{"formula": "AlB5N3P3", "sg": "P-6m2", "xc": "HSE06@PBE", "calculated band gap [eV]": 0.9}
{"formula": "hafnium vanadium nitride (HfVN2)", "sg": "#123", "xc": "SevenNet-0 (machine-learned potential)", "elastic constant C44 [GPa]": 36.98, "Poisson's ratio (Hill average)": 0.406, "longitudinal speed of sound in a polycrystal [km/s]": 5.979, "transverse speed of sound in a polycrystal [km/s]": 2.375, "elastic Debye temperature [K]": 365.6}
{"formula": "CuSbPCl", "sg": "#156", "case": "-1.5% biaxial strain in the (0001) plane", "xc": "PBE+D3(BJ)", "remark": "doubtful", "mean in-plane stress, positive in tension [GPa]": -1.398}
{"formula": "ordered LiTa0.5Nb0.5O3", "sg": "#5", "case": "+3% uniaxial strain along [001]", "xc": "PET-MAD-S 1.6 (machine-learned potential)", "energy relative to the unstrained cell [meV/atom]": 3.381, "uniaxial stress, positive in tension [GPa]": 2.957}
{"formula": "GeZrO4", "sg": "Pc", "xc": "GGA-PBEsol", "volume [Å³ per atom]": 11, "experimental value": "GeZrO4 (I41/a): volume 10.41 Å³/atom (diffraction)"}
{"formula": "strontium hafnium nitride (SrHfN2)", "sg": "#129", "case": "at 20 GPa", "xc": "GGA-PBEsol", "volume [Å³ per atom]": 14}
{"formula": "inverse Heusler Mn2CoAl", "case": "+2.4% biaxial strain in the (001) plane", "xc": "GGA-PBEsol", "remark": "doubtful; without LO-TO splitting", "highest zone-center phonon frequency [cm⁻¹]": 370}
{"formula": "BaTaAu4Al4 intermetallic", "sg": "#99", "xc": "GGA-PBE", "density of states within about 0.2 eV of the Fermi level [states/eV per atom]": 0.522}